Calculated properties

Within AM05, wurtzite AlN in P63mc (at 10 GPa) is found to have an atomic volume of 10.0 A^3/atom. In experiments on AlN (P63mc) at ambient pressure, the volume is 10.43 Å³/atom (diffraction). Within PET-OMAD-S (machine-learned potential), K₄I₃Cl in No. 221 is found to have a compression modulus of 14 GPa. VPdSi in P4/nmm was studied in DFT (PBEsol), where its average DOS within approximately ±0.2 eV of the Fermi level equals 0.963 states/eV per atom, its polarization-averaged intraband plasma energy equals 4.043 eV, its ħω_p,ab equals 4.710 eV, its unscreened plasma frequency along c equals 2.166 eV, its bulk resistivity × MFP, directional mean equals 10.09 10⁻¹⁶ Ω m² and its in-plane ρ_0 × λ (⊥ c) equals 7.552 10⁻¹⁶ Ω m². AlAg in No. 156 was studied in DFT (PBEsol), where its intrinsic resistivity at 300 K equals 9.0 micro-ohm cm. Within DFT (PBEsol), IrCu in P4/mmm is found to have a bulk resistivity × MFP, directional mean of 4.386 10⁻¹⁶ Ω m², an in-plane ρ_0 × λ (⊥ c) of 4.049 10⁻¹⁶ Ω m², a bulk resistivity × MFP, c direction of 5.262 10⁻¹⁶ Ω m², a Poisson's ratio ν_H in the Hill approximation of 0.354, a polycrystalline longitudinal sound velocity of 4.765 km/s and a transverse sound velocity v_t of the polycrystalline aggregate of 2.265 km/s. Within r2SCAN meta-GGA, VWCP in No. 160 is found to have a ΔE_f of -0.34 eV atom⁻¹. AuIn₂ in No. 225 (-1% biaxial strain in the (001) plane) was studied in PBEsol+D3(BJ), where its atomic volume equals 22.1 A^3/atom. Experiment gives unstrained AuIn2 (Fm-3m) a volume of 22.91 Å³/atom (diffraction). Within EAM (force field), W in Im-3m (-2% biaxial strain in the (111) plane) is found to have a strain energy E_s of 24.38 meV per atom and a mean in-plane stress σ_∥ (positive = tensile) of -14.79 GPa. α-quartz SiO₂ in No. 152 was studied in DFT (PBEsol) (remark: doubtful), where its hole conductivity effective mass (directional harmonic mean) equals 3.294 m_0. IrCuAl₂ in No. 123 was studied in DFT (PBEsol), where its intrinsic resistivity at 300 K equals 11.7 micro-ohm cm. W3Ni in Pm-3m was studied in DFT (PBEsol) (remark: without LO-TO splitting), where its ω_max(Γ) equals 227 cm⁻¹. Within HSE06@PBE, zinc-blende ZnS in F-43m (at 5 GPa) is found to have a theoretical minimum direct energy gap of 3.688 eV. Experiment gives ZnS (zincblende, F-43m) at ambient pressure a band gap of 3.68 eV (300 K).